When orthorhombic SnZrS4(110) surface (Imma, #74) (10.3 Å film) is calculated with PBEsol, the EA is 5.10 eV.
We ran PBEsol on c-BP(110) surface (11.2 Å film) and found that its EA is 5.40 eV.
When the (100) surface of tetragonal LaOCl (P4/nmm) (6.2 Å film) is calculated with WC, the EA is 1.45 eV.
We ran HSE06 on the neutral point defect Si_Cr in a sheet of CrSiTe3 (30-atom cell) (remark: doubtful: the step to a band edge, which was taken from another method's bands, may not hold here) and found that its EA is 4.56 eV.
We ran PBE+D3 on a 2D sheet of monoclinic ordered Sn0.5Ge0.5Bi2Te4 (Cm, #8) (1 layer) (remark: doubtful) and found that its EA is 4.74 eV.
When monoclinic BiScLi2S4(010) surface (C2/m, #12) (3.8 Å film) is calculated with LDA, the EA is 3.01 eV.
We ran r2SCAN+D3(BJ) on a 2D sheet of orthorhombic As (Cmce, #64) (3 layers) and found that its EA is 4.12 eV.
When rhombohedral HfSiC2(11-20) surface (R3m, #160) (6.6 Å film) is calculated with WC, the EA is 2.80 eV.
We ran PBE on the (100) surface of LaLuO3 (P21/m) (11.9 Å film) and found that its EA is 1.96 eV.
When orthorhombic ordered Si0.5Sn0.5(010) surface (Imm2, #44) (7.4 Å film, hydrogen-capped) is calculated with r²SCAN, the EA is 3.65 eV.
When tetragonal NbGaO4(100) surface (I-4m2, #119) (5.7 Å film) is calculated with HSE06@PBE, the EA is 3.82 eV.
When the (110) surface of zinc-blende CdS (F-43m) (16.8 Å film) is calculated with PBE+D3(BJ), the EA is 4.65 eV. Experimentally, CdS (P63mc) has an electron affinity of 4.5 eV (n-type).
We ran revPBE on the (11-20) surface of SnGeSeTe (R3m) (8.4 Å film) and found that its EA is 3.70 eV.
When trigonal SnPbSSe(11-20) surface (P3m1, #156) (4.1 Å film) is calculated with r²SCAN, the EA is 3.36 eV.
When tetragonal ThGeO4(110) surface (I41/amd, #141) (12.8 Å film) is calculated with HSE06+D3(BJ), the EA is 2.91 eV.
We ran HSE06@PBE on monoclinic ordered Hf0.5Zr0.5O2(010) surface (P21/m, #11) (5.4 Å film) and found that its EA is 1.99 eV.
When cubic SnS2(001) surface (Fd-3m, #227) (7.9 Å film) is calculated with LDA, the EA is 5.34 eV. Experiment gives SnS2 (2H polytype, hexagonal layered, P-3m1) an electron affinity of 4.16 eV (single crystal, (001) face, 300 K, IPES and XPS secondary electron cut-off).
When Br substituting for Cl in a sheet of CdCl2 (1 in 24) is calculated with TPSS, the EA is 3.80 eV.
When trigonal ordered GaP0.5Sb0.5(11-20) surface (P3m1, #156) (8.1 Å film) is calculated with PBEsol, the EA is 3.95 eV.
We ran PBEsol on a 2D sheet of orthorhombic ordered W0.5Mo0.5Se2 (Pmmn, #59) (2 layers) and found that its EA is 3.88 eV.
We ran RPBE on zinc-blende ZnS(110) surface (F-43m, #216) (5.7 Å film) and found that its EA is 3.12 eV. Experimentally, it has an electron affinity of 3.8 eV ((110) face, photoemission ionisation energy minus band gap).
When a sheet of BiBr3 (C2/m) (2 layers) is calculated with rev-vdW-DF2, the EA is 4.46 eV.
When a 2D sheet of ordered InSe0.5S0.5 is calculated with HSE06 (remark: doubtful), the EA is 3.91 eV.
When laurionite-type HPbOBr(100) surface (7.3 Å film) is calculated with PBEsol, the EA is 3.66 eV.